Simulation summary

PBEsol predicts that MgCd2ZnO4 (P3m1) has a frequency of the lowest Γ-point optical mode (negative values denote imaginary frequencies) of 38.21 cm⁻¹.
MACE-MPA-0 (machine-learned potential) gives YPdSn (F-43m) a frequency of the lowest Γ-point optical mode (negative values denote imaginary frequencies) of 98.05 cm⁻¹.
PBE gives Ni<sub>2</sub>MnHg (Fm-3m) a frequency of the lowest Γ-point optical mode (negative values denote imaginary frequencies) of 155.7 cm⁻¹.
PBEsol gives YScGaN<sub>3</sub> (I4mm) a frequency of the lowest Γ-point optical mode (negative values denote imaginary frequencies) of -170.8 cm⁻¹.
Experimentally, ThO2 (Fm-3m) has an electronic permittivity of 4.7 (295 K, infrared ellipsometry) and a refractive index of 2.105 (single crystal, at 589.3 nm, immersion). r2SCAN gives ThO<sub>2</sub> (I4<sub>1</sub>/amd) a frequency of the lowest Γ-point optical mode (negative values denote imaginary frequencies) of 96.63 cm⁻¹, a one-third of the trace of the high-frequency dielectric tensor of 3.600, a mean long-wavelength refractive index of 1.897 and an optical anisotropy Δn (n<sub>e</sub> − n<sub>o</sub>) of 0.058.
vdW-DF-C09 gives 4H-ZnS (P6<sub>3</sub>mc) a frequency of the lowest Γ-point optical mode (negative values denote imaginary frequencies) of 68.86 cm⁻¹.
LDA predicts that Ti<sub>2</sub>N<sub>2</sub>IBr (Pmm2) has a frequency of the lowest Γ-point optical mode (negative values denote imaginary frequencies) of 62.93 cm⁻¹.
PBE+D4 gives BAlAsSb (P3m1) a frequency of the lowest Γ-point optical mode (negative values denote imaginary frequencies) of 69.47 cm⁻¹.
REBO (force field) gives a sheet of MoS2 (-1.6% uniaxial strain in its plane, at right angles to a shortest lattice vector) a frequency of the lowest Γ-point optical mode (negative values denote imaginary frequencies) of 282.2 cm⁻¹.
PBEsol gives B2NP (P3m1) a frequency of the lowest Γ-point optical mode (negative values denote imaginary frequencies) of 266.0 cm⁻¹.
PET-OMat-S (machine-learned potential) gives Cu<sub>4</sub>GaNbO<sub>8</sub> (I-4m2) a frequency of the lowest Γ-point optical mode (negative values denote imaginary frequencies) of 89.13 cm⁻¹.
RPBE predicts that GaAlSb<sub>2</sub> (P-4m2) (biaxial ε<sub>∥</sub> = -2%, (001) plane) has a frequency of the lowest Γ-point optical mode (negative values denote imaginary frequencies) of 60.79 cm⁻¹.
PET-MAD-S 1.6 (machine-learned potential) predicts that wurtzite CdTe (P63mc) has a frequency of the lowest Γ-point optical mode (negative values denote imaginary frequencies) of 29.81 cm⁻¹.
CHGNet 0.3.0 (machine-learned potential) predicts that ScPtSb (F-43m) (cell parameters taken from YPtSb) has a frequency of the lowest Γ-point optical mode (negative values denote imaginary frequencies) of 69.80 cm⁻¹.
PBE gives Ga<sub>2</sub>BAs<sub>3</sub> (Imm2) a frequency of the lowest Γ-point optical mode (negative values denote imaginary frequencies) of 75.45 cm⁻¹.
GFN1-xTB (tight binding) gives zinc-blende GaAs (F-43m) (+2% uniaxial strain along [111], other dimensions held) a frequency of the lowest Γ-point optical mode (negative values denote imaginary frequencies) of 199.7 cm⁻¹.
optB88-vdW predicts that WS<sub>2</sub> (P6<sub>3</sub>/mmc) has a frequency of the lowest Γ-point optical mode (negative values denote imaginary frequencies) of 25.87 cm⁻¹.
LDA gives FeSe (P4/nmm) (cell parameters taken from FeTe) a frequency of the lowest Γ-point optical mode (negative values denote imaginary frequencies) of 147.5 cm⁻¹.
PET-OMat-S (machine-learned potential) gives FeSi2 (P4/mmm) a frequency of the lowest Γ-point optical mode (negative values denote imaginary frequencies) of 215.8 cm⁻¹.
PBEsol gives ThB6 (Pm-3m) a frequency of the lowest Γ-point optical mode (negative values denote imaginary frequencies) of 182.2 cm⁻¹.
LDA gives ScAl<sub>3</sub>C<sub>3</sub> (P6<sub>3</sub>/mmc) a frequency of the lowest Γ-point optical mode (negative values denote imaginary frequencies) of 55.13 cm⁻¹.
MACE-MPA-0 (machine-learned potential) gives ZrGeSi<sub>2</sub>O<sub>8</sub> (R3m) a frequency of the lowest Γ-point optical mode (negative values denote imaginary frequencies) of -134.9 cm⁻¹.
PET-OMAD-S (machine-learned potential) predicts that SiGe (P3m1) has a frequency of the lowest Γ-point optical mode (negative values denote imaginary frequencies) of 58.95 cm⁻¹.
rev-vdW-DF2 predicts that MoZrSe4 (P-6m2) (-2% biaxial strain in the (0001) plane) has a frequency of the lowest Γ-point optical mode (negative values denote imaginary frequencies) of 20.19 cm⁻¹.
PBEsol gives WC (Fm-3m) (-1% biaxial strain in the (110) plane) a frequency of the lowest Γ-point optical mode (negative values denote imaginary frequencies) of 420.0 cm⁻¹.
PET-MAD-S 1.6 (machine-learned potential) gives a 2D slab of ZrSnS<sub>4</sub> (uniaxial strain ε<sub>yy</sub> = +1.6%, y in-plane and ⊥ shortest lattice vector) a frequency of the lowest Γ-point optical mode (negative values denote imaginary frequencies) of 55.99 cm⁻¹.
r2SCAN predicts that In<sub>2</sub>GaAl<sub>2</sub>P<sub>5</sub> (R3m) (uniaxial strain ∥ [1-100]: +3.6%, transverse dimensions constant) has a frequency of the lowest Γ-point optical mode (negative values denote imaginary frequencies) of 45.64 cm⁻¹.
PET-OMat-S (machine-learned potential) gives K<sub>2</sub>BiNbO<sub>6</sub> (P4/mmm) a frequency of the lowest Γ-point optical mode (negative values denote imaginary frequencies) of -279.6 cm⁻¹.
PBEsol predicts that InSc<sub>2</sub>BN<sub>4</sub> (Cm) (biaxial ε<sub>∥</sub> = +0.75%, (010) plane) has a frequency of the lowest Γ-point optical mode (negative values denote imaginary frequencies) of -453.5 cm⁻¹.
LDA predicts that Sn2GeSe6 (P-31m) (-1.2% biaxial strain in the (0001) plane) has a frequency of the lowest Γ-point optical mode (negative values denote imaginary frequencies) of 52.47 cm⁻¹.
r2SCAN gives NaZn2Ge2 (I4/mmm) (+2% uniaxial strain along [001]) a frequency of the lowest Γ-point optical mode (negative values denote imaginary frequencies) of 59.72 cm⁻¹.
r2SCAN predicts that I6 Na2 Pd1 (Fm-3m, No. 225) has a frequency of the lowest Γ-point optical mode (negative values denote imaginary frequencies) of -67.34 cm⁻¹.